At the GGA-PBE level, tetragonal ordered Hf0.5Zr0.5Se2 (I-4m2, tetragonal) (remark: doubtful: the gap is so narrow that the bands may be crossed or inverted) shows a theoretical direct gap E_g,dir of 0.441 eV.
At the DFT-LDA level, tetragonal CuGaO2 (I4mm, tetragonal) shows an electronic DOS in a window of about ±0.2 eV centered on the Fermi energy of 0.473 states/eV per atom and a mean Fermi speed of 3.615 10⁵ m/s.
According to GGA-PBEsol, TiGe (Fm-3m) has a bulk modulus K of 121 GPa.
At the GGA-PBEsol level, rhombohedral CaInAlO4 (R3m, rhombohedral) shows an electron effective mass of 0.32 mₑ.
At the GFN1-xTB (tight binding) level, trigonal NbMoSe3S (P3m1, trigonal) ((0001) in-plane biaxial strain of +3%) shows a V/N of 19.2 Å³ per atom.
At the PET-OMat-S (machine-learned potential) level, orthorhombic Na4SeSO8 (F222, orthorhombic) (under uniaxial strain of -1.2% in the [100] direction) shows a V/N of 13.8 Å³ per atom.
At the GGA-PBEsol level, orthorhombic CsCuCl3 (C222_1, orthorhombic) ((001) in-plane biaxial strain of -1%) shows a V/N of 25.3 Å³ per atom. In experiments on unstrained CsCuCl3 (P6122), the volume is 26.94 Å³/atom (diffraction).
According to GGA-PBE, trigonal WVS2Se2 (P3m1, trigonal) (remark: doubtful: it includes the strain energy of another functional's geometry) has a heat of formation of -0.77 eV/atom.
According to PET-OMAD-S (machine-learned potential), rhombohedral AlAg (R-3m, rhombohedral) has a polycrystalline shear modulus in the Voigt-Reuss-Hill approximation of 45.72 GPa, a VRH-averaged elastic modulus E of 120.5 GPa, an energy per atom referenced to the P4/mmm structure of -65.05 meV/atom, a ν_VRH of 0.318, a longitudinal sound velocity v_l (polycrystalline) of 4.969 km/s and a polycrystalline transverse sound velocity of 2.565 km/s.
At the GGA-PBEsol level, gamma-Ge3N4 ((001) in-plane biaxial strain of -0.75%) shows a lowest zone-center optical phonon frequency (negative if imaginary) of 147.5 cm⁻¹.
According to r²SCAN, hexagonal Hf3Co3GeSi2 (P-6, hexagonal) has a heat of formation of -0.70 eV/atom.
According to GGA-PBEsol, tetragonal NaLaTi2O6 (I-42m, tetragonal) has a lattice parameter a of 5.405 Å, a c of 7.797 Å, a mass per unit volume of 5.156 g/cm³, an avg. NN distance r_NN of 2.055 Å, a minimum distance from Ti to its nearest neighbors of 1.947 Å and a largest Ti–ligand distance in the first coordination shell of 1.949 Å.
According to rigid-ion Morse (force field), monoclinic ordered Mg0.4Zn0.6O (Cm, monoclinic) has a bulk modulus K of 139 GPa.
At the GGA-PBEsol level, a freestanding sheet of BAs shows an electron affinity (EA) of 4.22 eV.
According to PW91, orthorhombic Fe4Co3Pt (Cmmm, orthorhombic) (under uniaxial strain of +2% in the [010] direction) has an electronic DOS in a window of about ±0.2 eV centered on the Fermi energy of 0.990 states/eV per atom, a spin polarization around the Fermi energy of -68.79 % and a largest atomic spin magnetic moment of 2.794 μ_B.
According to GGA-PBE, rhombohedral ordered In0.5Ga0.5As (R3m, rhombohedral) (-4.5% (0001) biaxial strain, out-of-plane dimension fixed) has an E_strained − E_unstrained of 49.09 meV/atom and an average in-plane stress (tensile positive) of -7.176 GPa.